Computed values

Compound  Symmetry  Case  expt.  Functional  Remark  Result
ScZr5Rh6  #65  (010) surface, 20.7 Å film  -  r²SCAN  -  surface energy 1.52 J m-2
CaIrFeGe2  I-4m2  Ba substituting for Ca, 1 in 5  -  GGA-PBEsol  doubtful  density of states N(E) averaged over approximately EF ± 0.4 eV 0.685 states/eV per atom; spin polarization P close to the Fermi level -29.04 %; net μ_spin per cell 2.868 μB; maximum atom-resolved spin moment 1.020 μB
Ba2CaAl2P4  #12  -  -  r²SCAN  -  CBM effective mass 0.35 mₑ
NiAu2  #12  -  -  MACE-MPA-0 (machine-learned potential)  -  volume 15.7 Å³ per atom
Mn3Ga4  R-3m  (10-11) surface, 10.6 Å film  -  HSE  -  net magnetization 1.65 Bohr magnetons per atom
monoclinic ZrO2  -  Bi_{Zr}, 1 in 16  undoped ZrO2 (P21/c): band gap = 5.5 eV  HSEsol  -  calculated widest band gap in the vicinity of the Fermi level 2.669 eV; calculated HOMO-LUMO gap 0.994 eV; net μ_spin per cell 1 μB; maximum atom-resolved spin moment 0.177 μB
Sr2ScBiO6  #14  Y_{Sr}, 1 in 8  -  r²SCAN  -  lattice parameter a 5.763 Å; lattice constant b 5.865 Å; lattice parameter c 10.02 Å; average of the 8 shortest interatomic distances from the doping site 2.511 Å; ΔV_atom/V_atom 0.241 %
Mg5ZnGeO8  #71  -  -  SCAN+rVV10  -  ΔH_mix relative to Mg6GeO8 (Fm-3m) and Zn6GeO8 (Fm-3m) -0.752 meV atom⁻¹
orthorhombic SrCuO2  -  W_{Cu}, 1 in 8  -  GGA-PBEsol  -  energy of substitution -0.89 eV
HfH2Se2  #12  -  -  HSE  -  volume 25.3 Å³ per atom
Cs2BrClF2  I4mm  neutral Cl vacancy, 30-atom cell  -  mTASK  -  net μ_spin per cell 1.012 μB; maximum atom-resolved spin moment 0.536 μB
CdSnZnO3  #11  Li_{Zn}, 1 in 4  -  r2SCAN+D3(BJ)  -  energy of substitution -0.27 eV
SnGe4Si  Cm  (010) surface, 8.2 Å film, hydrogen-capped  -  r²SCAN  -  ionisation energy 4.60 eV
TaNbAsP  #9  -  -  r²SCAN  -  lattice parameter a 9.590 Å; lattice constant b 9.590 Å; lattice parameter c 6.268 Å
LaY2Ni4Zn2  #12  Sc_{Y}, 1 in 8  -  AM05  doubtful: it includes the strain energy of another functional's geometry  energy of substitution 0.01 eV
enargite-type Cu3SbS4  -  Al_{Cu} (site 2 of 2), 1 in 12  -  GGA-PBEsol  -  energy of substitution -1.54 eV